{"formula": "Ga2AlP2As", "sg": "P3m1", "case": "at 2 GPa", "xc": "GGA-PBEsol", "low-frequency dielectric constant": 12}
{"formula": "titanium orthosilicate", "sg": "Cmmm", "case": "biaxially strained by +0.5% in the (001) plane", "xc": "DFT-LDA", "atomic volume [A^3/atom]": 9}
{"formula": "Au2CuSn3", "sg": "P6_3/mcm", "case": "biaxially strained by +1% in the (0001) plane", "xc": "GGA-PBEsol", "atomic volume [A^3/atom]": 21}
{"formula": "Ga2AlAs3", "sg": "I-4m2", "xc": "GW (G0W0@PBEsol)", "theoretical Eg^dir [eV]": 1.688}
{"formula": "ordered Nb0.5Ta0.5", "sg": "P4/mmm", "xc": "MACE-MPA-0 (machine-learned potential)", "remark": "without LO-TO splitting", "highest optical phonon frequency at Γ [1/cm]": 147}
{"formula": "ZnTiWO6", "sg": "Cm", "case": "[100] axis strained uniaxially by +2%", "xc": "GGA-PBE", "conduction-band effective mass [m_e]": 1.50}
{"formula": "silicon dioxide", "sg": "I-4m2", "case": "biaxially strained by -1.5% in the (100) plane", "experiment": "unstrained SiO2 (P3121): volume = 12.58 Å³/atom (diffraction)", "xc": "GGA-PBEsol", "atomic volume [A^3/atom]": 21}
{"formula": "NbSi4C5", "sg": "P3m1", "xc": "PET-OMat-S (machine-learned potential)", "E_f [eV per atom]": -0.1}